First-principles data

IrPS (P213) was studied in r2SCAN, where its volume per atom equals 15.2 Å³/atom.
MnSi (Pm-3m, no. 221) was studied in HSE06, where its density of states within about 0.2 eV of the Fermi energy equals 0.669 states/eV per atom and its avg. Fermi velocity v_F equals 6.011 10⁵ m/s.
Within HISS+SOC, TiPt2S3Se3 (Cm, no. 8) is found to have a computed bandgap energy of 1.38 eV.
MgZnIn4O8 (F-43m, no. 216) (-1.5% uniaxial deformation along [111]) was studied in PBEsol (remark: without LO-TO splitting), where its highest optical phonon frequency at Γ equals 584 cm-1.
CdB2PbO6 (R-3, no. 148) was studied in HSE06, where its compression modulus equals 133 GPa.
Within r2SCAN+SOC, InGa3P2Sb2 (C2, no. 5) is found to have a hole eff. mass (directional harmonic avg.) of 0.119 mₑ.
monoclinic ZrO2 was studied in r2SCAN (remark: without LO-TO splitting), where its highest optical phonon frequency at Γ equals 748 cm-1. Experimentally, it has a highest zone-centre phonon of 757 cm⁻¹ (monoclinic, highest Raman-active mode, Raman spectroscopy).
NaLaIn2Cl6 (R3, no. 146) was studied in DD-PBE0, where its computed bandgap energy equals 5.66 eV.
ZnSb2S (R3m, no. 160) was studied in PBEsol+D3 (remark: doubtful: the gap is so narrow that the bands may be inverted), where its CBM effective mass equals 0.27 mₑ.
Within vdW-DF-cx, InAlB2N4 (Pm) is found to have a CBM effective mass of 0.37 mₑ.
Te (P3121) (+1.5% shear strain between [0001] and [1-100]) was studied in LDA (remark: doubtful: it relaxed to a cell whose proportions differ from the given one's by over 8%), where its lowest q = 0 optical phonon frequency ν_opt (minus sign if imaginary) equals 80.76 cm-1.
AlGa4NPAs3 (Cm, no. 8) was studied in PBEsol, where its volume per atom equals 19.5 Å³/atom.
Within r2SCAN, Cd4SSeTe2 (R3m, no. 160) (biaxially strained by -1% in the (0001) plane) is found to have a computed bandgap energy of 0.46 eV.
CoCuAu8 (Cmmm, no. 65) was studied in SOGGA (remark: not the ground state; doubtful), where its density of states within about 0.2 eV of the Fermi energy equals 0.704 states/eV per atom.
α-HgS (biaxially strained by -0.8% in the (11-20) plane) was studied in PET-MAD-S 1.6+D3(BJ) (machine-learned potential) (remark: without LO-TO splitting), where its highest optical phonon frequency at Γ equals 337 cm-1. Experimentally, unstrained HgS (P3121) has a highest zone-centre phonon of 342 cm⁻¹ (Raman and infrared spectroscopy).
Within PET-OMAD-S (machine-learned potential), CsKLi2ZrS4 (P2, no. 3) (remark: doubtful: the cell is unstable against strain in DFT) is found to have a compression modulus of 16 GPa.
Pd4AgAl5 (P4/mmm) was studied in HSE03, where its volume per atom equals 14.7 Å³/atom.
r-BN (R3m) (-1% biaxial strain in the (0001) plane) was studied in HSE06+BSE, where its E_b^exc of the direct-exciton ground state equals 0.851 eV, its photon energy of the first optically allowed exciton resonance equals 5.232 eV and its refractive index at 589 nm including excitonic effects equals 2.196. Experiment gives unstrained BN (hexagonal, P63/mmc) an exciton binding energy of 130 meV. Experiment gives unstrained BN (zinc blende, F-43m) a refractive index of 2.1 (300 K, infrared).
Within BEEF-vdW, YSc6AlN8 (Cmmm, no. 65) (remark: doubtful: the gap is so narrow that the bands may be inverted) is found to have a hole eff. mass (directional harmonic avg.) of 0.355 mₑ.
Within PET-OMat-S (machine-learned potential), Y3InN (Pm-3m, no. 221) is found to have a G_VRH of 65.94 GPa, a polycrystalline Young's modulus (Hill) of 157.4 GPa, a second-order elastic constant C11 of 174.3 GPa, a second-order elastic constant C12 of 41.42 GPa, a second-order elastic constant C44 of 65.63 GPa and a Poisson's ratio ν_H in the Hill approximation of 0.194.
Within PBEsol, ZrNi2Si2 (I4/mmm, no. 139) (pressure: 2.5 GPa) is found to have a density of states within about 0.2 eV of the Fermi energy of 0.582 states/eV per atom, a G_VRH of 91.51 GPa, a polycrystalline Young's modulus (Hill) of 237.6 GPa, a second-order elastic constant C11 of 289.6 GPa, a second-order elastic constant C12 of 122.8 GPa and a second-order elastic constant C13 of 159.6 GPa.
Within GW (G₀W₀@r2SCAN), Ca3Al2As4 (C2/c, no. 15) is found to have a computed bandgap energy of 2.00 eV.
KGaTe2 (I4/mcm, no. 140) was studied in r2SCAN, where its ΔE_f equals -0.85 eV/atom.
Within SevenNet-0+D3(BJ) (machine-learned potential), Zn2SiO4 (Cmc2_1, no. 36) is found to have a highest zone-center phonon frequency of the computed cell of 784.0 cm-1.